DFT results

Sc₅Sn₃ [P6₃/mcm] by r²SCAN+D3 -> enthalpy of formation -0.79 eV per atom
Heusler alloy Ru₂TiGe by r²SCANh -> theoretical bandgap energy 0.61 eV
Mn2SiO4 [Pnma] by LAK -> rigidity modulus μ of the isotropic aggregate 52.5 GPa, tensile modulus (isotropic) 139 GPa, isotropic Poisson's ratio 0.322, elastic stiffness coefficient c11 169 GPa, elastic stiffness coefficient c12 93.0 GPa, elastic stiffness coefficient c13 86.5 GPa [experimental value: shear modulus 54 GPa (olivine, single crystal, 298 K, isotropic average), Poisson's ratio 0.315 (300 K, isotropic, derived from measured elastic moduli)]
orthorhombic Ag₂SO₄ by r²SCAN+D3 -> atomic volume 13.4 Å^3/atom [experimental value: volume 13.40 Å³/atom (diffraction)]
B4C [Cm] by r²SCANh -> length of lattice vector a 8.737 Å, unit-cell edge length b 5.586 Å, c-axis lattice parameter 5.037 Å, beta 118.80 degrees
Bi2MnTe4 [R-3m] by vdW-DF-cx -> enthalpy of formation -0.16 eV per atom
cubic perovskite CaZrO₃ by LAK -> enthalpy of formation -3.40 eV per atom [experimental value: CaZrO3 (Pnma): formation enthalpy -1765.2 kJ/mol (298 K)]
NaOsO₃ [Pnma] by rVV10 -> elastic stiffness coefficient c33 246 GPa, elastic stiffness coefficient c44 63.6 GPa, elastic stiffness coefficient c66 69.4 GPa
rutile-type IrO₂ by BLYP -> atomic volume 11.3 Å^3/atom [experimental value: volume 10.68 Å³/atom (diffraction)]
BaSm2ZnO5 [Pnma] by r²SCAN+rVV10 -> atomic volume 14.4 Å^3/atom [experimental value: volume 14.59 Å³/atom (diffraction)]
FeSi-type RuGe by OFR2 -> length of lattice vector a 4.839 Å [experimental value: a = 4.847 Å (X-ray diffraction)]
rock salt BaSe by RPBE -> rigidity modulus μ of the isotropic aggregate 19.6 GPa, tensile modulus (isotropic) 48.8 GPa, isotropic Poisson's ratio 0.245, elastic stiffness coefficient c11 67.9 GPa, elastic stiffness coefficient c12 13.8 GPa, elastic stiffness coefficient c13 13.8 GPa
CsCl-type CsI by B3LYP -> rigidity modulus μ of the isotropic aggregate 4.27 GPa, tensile modulus (isotropic) 11.0 GPa, isotropic Poisson's ratio 0.289, elastic stiffness coefficient c11 20.0 GPa, elastic stiffness coefficient c12 3.1 GPa, elastic stiffness coefficient c13 3.1 GPa [experimental value: shear modulus 7.2 GPa, Young's modulus 18 GPa, Poisson's ratio 0.27 (cubic, polycrystal, 293 K), C11 24.46 GPa (CsCl type, single crystal, 298 K, adiabatic), C12 6.7 GPa (single crystal, 298 K, adiabatic)]
MnPS3 [C2/m] by MS2 -> enthalpy of formation -0.55 eV per atom
C15 ZrMo₂ [Fd3̄m] by HSE06+D3 -> atomic volume 17.3 Å^3/atom [experimental value: volume 17.92 Å³/atom (diffraction)]
alpha-Ta₅Si₃ [I4/mcm] by rVV10 -> length of lattice vector a 6.579 Å, c-axis lattice parameter 11.990 Å [experimental value: a = 9.88, c = 5.06 Å (β, W5Si3 type)]
C11b Hf₂Cu, structure from r2SCAN relaxation by RPA -> enthalpy of formation -0.14 eV per atom
NaCl-type YSb by LDA -> atomic volume 27.8 Å^3/atom [experimental value: volume 29.28 Å³/atom (diffraction)]
orthorhombic Ba₂SiO₄ [Pnma], structure from r2SCAN relaxation by G₀W₀@r²SCAN -> theoretical minimum direct band gap 7.44 eV
Gd3Ga5O12 [Ia-3d] by vdW-DF-cx -> length of lattice vector a 12.384 Å [experimental value: a = 12.384 Å (garnet, single crystal)]
Mg₂Si [Fm3̄m] by BEEF-vdW -> bulk modulus B0 51 GPa [experimental value: bulk modulus 55 GPa]
α-Gd by vdW-DF-cx -> bulk modulus B0 38 GPa [experimental value: bulk modulus 37.9 GPa (α, 298 K)]
FeSiO₃ [Pbca] by r²SCAN0 -> length of lattice vector a 5.228 Å, unit-cell edge length b 18.357 Å, c-axis lattice parameter 9.032 Å [experimental value: a = 5.239, b = 18.417, c = 9.073 Å (diffraction, on the paper's own axes)]
VCl₃ [R3̄] by HSE06+D3 -> enthalpy of formation -1.70 eV per atom [experimental value: formation enthalpy -581.1 kJ/mol (298.15 K)]